| formula | space group | system | functional | remark | calculated smallest direct gap [eV] | measured |
|---|---|---|---|---|---|---|
| trigonal InNO₄ | P3₁21 | - | HSE06@PBE | - | 4.017 | - |
| In9Ga3Se6TeS5 | P31m | -3% biaxial strain in the (0001) plane | PBE0@PBE | - | 2.569 | - |
| cubic ordered Sn₀.₃₇₅Si₀.₆₂₅ | P4̄3m | - | WC | - | 0.534 | - |
| trigonal ordered Ge₀.₆₂₅Si₀.₃₇₅ | P3m1 | - | DFT-PBEsol | doubtful: the gap is so narrow that the bands may be crossed or inverted | 0.291 | - |
| rhombohedral InGaO₃ | R32 | +2.4% biaxial strain in the (0001) plane | RPBE | - | 1.016 | unstrained InGaO3 (β-Ga2O3 type, C2/m): band gap = 3.3 eV (approximate) |
| orthorhombic Pb₂SbTaO₆ | Amm2 | - | DFT-PBE | - | 1.493 | - |
| tetragonal Sn₅MgO₆ | P4mm | +2.25% biaxial strain in the (001) plane, other dimensions held | HSE06@PBE | - | 2.097 | - |
| alpha-quartz silicon(IV) oxide | - | - | DFT-HSE06 | - | 7.864 | SiO2 (P42/mnm): optical gap = 8.75 eV (single crystal, 290 K, optical absorption threshold) |
| rhombohedral ordered AlP₀.₆As₀.₄ | R3m | - | DFT-PBEsol | - | 2.223 | - |
| AgSbTi2O6 | R3 | - | DFT-PBEsol | - | 2.539 | - |
| trigonal elemental selenium | P3₁21 | +1.2% shear strain between [0001] and [11-20] | HSE06@PBE | - | 1.049 | unstrained Se (P3221): smallest direct gap = 1.95 eV (at an unstated temperature) |
| PbGe2SiO8 | C2 | -0.5% uniaxial strain along [100] | revTPSS | - | 1.837 | - |
| demicheleite-(Cl) (BiSCl) | Pnma | -1% biaxial strain in the (001) plane | PBE0@PBE | - | 3.345 | unstrained BiSCl (Pnma): band gap = 1.89 eV (experimental value quoted from Springer Materials) |
| tetragonal GeSi₂ | I4̄m2 | -1% biaxial strain in the (001) plane | DFT-PBEsol | - | 0.544 | - |
| HCoO2 | Pnnm | - | HSE03 | - | 3.595 | - |
| hexagonal HCdOBr | P6₃mc | on the lattice of HCdOCl | HSE06@PBE | - | 2.726 | - |
| cubic gallium mononitride | - | +1.5% uniaxial strain along [001] | GW (G0W0@PBE) | - | 2.340 | unstrained GaN (zincblende, F-43m): band gap = 3.3 eV (0 K, direct) |
| orthorhombic ordered Ga₀.₇₅Al₀.₂₅N | Pmc2₁ | - | GLLB-SC | - | 3.632 | Ga0.75Al0.25N (alloy, P63mc): band gap = 3.95 eV (film, 106 nm, 300 K, spectroscopic ellipsometry) |
| hexagonal Rb₅AgTe₃ | P6̄2m | on the lattice of K5AgTe3 | HSE06@PBE | - | 2.015 | - |
| orthorhombic AlNbTe₄ | I222 | +4.5% shear strain between [010] and [001] | B3PW91 | - | 1.584 | - |
| orthorhombic ordered Zr₀.₇₅Ti₀.₂₅O₂ | C222 | -1.5% biaxial strain in the (100) plane | PBE+U | - | 3.158 | - |
| trigonal ordered In₀.₂₅Al₀.₇₅N | P3m1 | -1.5% biaxial strain in the (0001) plane | HSE06@PBE | - | 2.478 | - |
| cubic Cs₂PbGeI₆ | Fm3̄m | +3% biaxial strain in the (001) plane, other dimensions held | vdW-DF-cx | - | 0.857 | - |
| SiV₂MoO₁₀ | - | freestanding sheet, +3% uniaxial strain in its plane, at right angles to a shortest lattice vector, other dimensions held | DFT (LDA) | - | 1.851 | - |